Gd₂Pt₁₅Cd₃ (R3̄m, no. 166) was studied in DFT (r2SCAN), where its G-modulus equals 59 GPa and its E equals 161 GPa.

Within DFT (r2SCAN), CsV3GeSb4 (P6/mmm) is found to have a volumetric mass density of 5.78 g cm⁻³, a formation energy ΔEcp relative to the most competing phases of 29 meV atom⁻¹, a cohesive energy of 3.53 eV/atom and a DOS(EF) of 0.35 per eV per atom.

SrOsH₈ (Ccce, no. 68) was studied in DFT (PBE), where its volume per atom equals 9.6 Å3/atom.

Within DFT (r2SCAN), EuNiGe (P2₁/c, no. 14) is found to have a maximum magnetic moment on an individual atom of 6.72 μ_B, a μ0M of 1.33 T, a modulus of the electron spin polarization P(EF) of 59 % and an energy change from FM to the most stable non-FM ordering of 8 meV per magnetic atom.

UO3 (Pnma) (no spin) was studied in DFT (r2SCAN), where its formation energy equals -3.21 eV/atom. Measurements on UO3 (phase not stated) find a formation enthalpy of -294 kcal/mol (298 K).

Within DFT (PBE), NaRhO₂ (R3̄m, no. 166) is found to have a computed direct band gap of 1.34 eV. As measured, it has a band gap of 1.8 eV (298 K, UV-vis diffuse reflectance).

Within DFT (r2SCAN), BaCeO3 (Cmcm) is found to have a G-modulus of 41 GPa and an E of 107 GPa.

Rb₂NiMnBr₆ (P4/mbm, no. 127) (transition: Néel) was studied in r2SCAN+U+rVV10 fit to orders, where its MFA antiferromagnetic transition temperature T_N by energy-mapping analysis equals 431 K, its Curie–Weiss temperature ΘCW from exchange parameters fitted to magnetic orderings equals -221 K, its spin-wave bandwidth (total-energy mapping method) equals 142 meV and its spin-wave velocity vsw from exchange constants fitted to different magnetic orders equals 12.3 km s⁻¹.

Within r2SCAN+rVV10, Bi₂AuO₂I₃ (Cmme, no. 67) is found to have a volume per atom of 26.1 Å3/atom.

CsInSnTe₄ (I4̄, no. 82) was studied in r2SCAN+rVV10, where its computed E_gap equals 0.96 eV.

Within hybrid DFT (HSE06), TeSe2 (P21212) is found to have a computed E_gap of 1.43 eV.

V₂MnCoB₄ (Pmm2, no. 25) was studied in DFT (r2SCAN), where its volumetric mass density equals 6.20 g cm⁻³, its cohesive energy equals 5.81 eV/atom and its DOS(EF) equals 0.41 per eV per atom.